First-principles data

revPBE+D3(BJ) predicts that spinel cadmium thioaluminate [Fd-3m] has a bulk modulus of 89 GPa. In the lab, CdAl2S4 (I-4) shows a bulk modulus of 44.6 GPa (powder, high-pressure X-ray diffraction).

PBEsol predicts that ordered In0.5Ga0.5N [R-3m] has a volume of 11.0 Å³/atom.